According to PBE, InGa3O6 (Cm) (+4.5% biaxial strain in the (010) plane) has a theoretical Eg of 1.19 eV. When (In0.25Ga0.75)2O3 (alloy) is measured, the band gap is 4.55 eV (PLD film).
According to GW (G0W0 from PBE), Ge5Si (P3m1, no. 156) (remark: doubtful: the step to a band edge, which was taken from another method's bands, may not hold here) has a theoretical Eg of 0.63 eV.
At the r²SCAN level, BaSrTi2O6 (P4/mmm) shows a theoretical Eg of 2.22 eV. As measured, Ba0.5Sr0.5TiO3 (alloy, Pm-3m) has an optical gap of 3.05 eV (film, spin-coated at 5500 rpm on Si, annealed at 850 C, Tauc plot from reflectance).
According to HSE06, Be3ZnSe4 (P3m1, no. 156) has a theoretical Eg of 3.54 eV.
At the r²SCAN level, Fe3Co4Ni5 (Pmm2, no. 25) (+5.4% shear strain between [001] and [010]) shows a theoretical Eg of 0.00 eV.
At the PBE0 level, Ga2Al3BN6 (Cm, no. 8) shows a theoretical Eg of 5.29 eV.
At the PW91 level, CrFeO3 (R32, no. 155) (+2.25% biaxial strain in the (11-20) plane) shows a theoretical Eg of 0.49 eV. Experimentally, unstrained CrFeO3 (alloy, R-3c) has a band gap of 1.67 eV (diffuse reflectance at room temperature).
According to PBE0, Cu2InGaO4 (C2/m, no. 12) (at 2.5 GPa) has a theoretical Eg of 2.71 eV.
According to PBE, Pd4GeSi (C2/m, no. 12) (-3.6% biaxial strain in the (001) plane) has a theoretical Eg of 0.00 eV.
At the PBE0 level, ScPb2NbO6 (Amm2) (+2% biaxial strain in the (001) plane) shows a theoretical Eg of 4.47 eV. In experiments on unstrained ScPb2NbO6 (alloy, Pm-3m), the band gap is 3.2 eV (optical absorption edge).
According to LDA, NbSnS4 (P3m1, no. 156) has a theoretical Eg of 0.00 eV.
At the HSE06@PBE level, 3R-AgAlO2 (-1.2% uniaxial strain along [0001]) shows a theoretical Eg of 2.95 eV. In the lab, unstrained AgAlO2 (3-layer polytype, R-3m) shows a band gap of 3.2 eV (powder, diffuse reflectance).
At the LDA level, NaH4BO4 (P21/c, no. 14) (at 0.5 GPa) shows a theoretical Eg of 4.92 eV.
At the HSE06@PBE level, GaAlAs2 (P3m1, no. 156) shows a theoretical Eg of 1.46 eV.
According to PBEsol, Au3InSb (P2/m, no. 10) (+3% uniaxial strain along [001]) has a theoretical Eg of 0.00 eV.
According to HSE06@PBE, RbAgGeF6 (P3m1) (+1.6% uniaxial strain along [0001]) has a theoretical Eg of 5.04 eV.
At the PBEsol level, LaSi2TaO8 (I-4m2, no. 119) (at 5 GPa) shows a theoretical Eg of 3.10 eV.
At the PBE level, InGaO3 (Cm, no. 8) (+2.25% shear strain between [010] and [100]) shows a theoretical Eg of 1.04 eV. Experiment gives unstrained InGaO3 (β-Ga2O3 type, C2/m) a band gap of 3.3 eV (approximate).
According to LAK, Ta5NbN6 (P-6, no. 174) (+2.4% uniaxial strain along [11-20]) has a theoretical Eg of 0.00 eV.
According to optB86b-vdW, VPt3Se8 (P-3m1, no. 164) (-2% uniaxial strain along [1-100]) has a theoretical Eg of 0.00 eV.
According to HSE06@PBE, a sheet of Ge2PBr has a theoretical Eg of 1.71 eV.
At the r²SCAN level, ZrSnGe4Si2O16 (Cm, no. 8) (-2.4% uniaxial strain along [001]) shows a theoretical Eg of 2.99 eV.
At the HSE06@PBE level, CdSnGe2O7 (C2, no. 5) (-0.8% biaxial strain in the (001) plane) shows a theoretical Eg of 3.66 eV.
According to HSE06@PBE, anatase-type ZrO2 (I41/amd, no. 141) has a theoretical Eg of 5.83 eV. When ZrO2 (P21/c) is measured, the band gap is 5.5 eV.